{"formula": "ZrO2", "sg": "Pbcn", "case": "under +2.25% shear between [100] and [001]", "xc": "PBEsol", "computed smallest direct gap [eV]": 3.748, "observed": "unstrained ZrO2 (monoclinic, P21/c): smallest direct gap = 5.3 eV (electron energy loss spectroscopy)"}
{"formula": "Mn2Ni2W2O9", "sg": "P-3c1", "xc": "r²SCAN", "largest atomic spin magnetic moment [Bohr magnetons]": 4.490}
{"formula": "GaAlAsSb", "sg": "R3m", "case": "-2% biaxial strain in the (10-10) plane", "xc": "PET-MAD-S 1.6 (machine-learned potential)", "remark": "without LO-TO splitting", "top zone-centre optical mode [cm⁻¹]": 342}
{"formula": "YIn4N5", "sg": "I4/m", "case": "+0.75% biaxial strain in the (001) plane", "xc": "LDA", "electron effective mass [m₀]": 0.10}
{"formula": "LaYB6C6", "sg": "R3m", "case": "+1% biaxial strain in the (0001) plane", "xc": "PBEsol", "volume per atom [Å^3/atom]": 9.8}
{"formula": "ordered Ge0.5Si2.5N4", "sg": "I-4", "case": "at 8 gigapascals", "xc": "LDA", "computed smallest direct gap [eV]": 3.881}
{"formula": "CaF2-type CoSi2", "xc": "PBE", "remark": "without LO-TO splitting", "top zone-centre optical mode [cm⁻¹]": 332}
{"formula": "ZnSiN2", "sg": "P-6m2", "xc": "LDA", "volume per atom [Å^3/atom]": 11.1}
{"formula": "BiTaC2", "sg": "R3m", "xc": "MACE-MPA-0+D3(BJ) (machine-learned potential)", "remark": "doubtful: it relaxed to a cell whose proportions differ from the given one's by over 8%", "formation energy per atom [eV atom⁻¹]": 0.69}
{"formula": "Ba2GdWO6", "sg": "I4/mmm", "xc": "PBE+U", "magnetic moment per atom [μB per atom]": 0.00}
{"formula": "Hf2WTaO8", "sg": "Cmmm", "case": "-3% equibiaxial strain in (001)", "xc": "LDA", "volume per atom [Å^3/atom]": 11.4}
{"formula": "ordered Cd0.5Zn0.5S0.5Se0.5", "sg": "P3m1", "xc": "PBE", "unit-cell parameter a [Å]": 4.107, "lattice constant c [Å]": 13.58, "mass density [g/cm^3]": 4.835, "avg. NN distance r_NN [Å]": 2.465}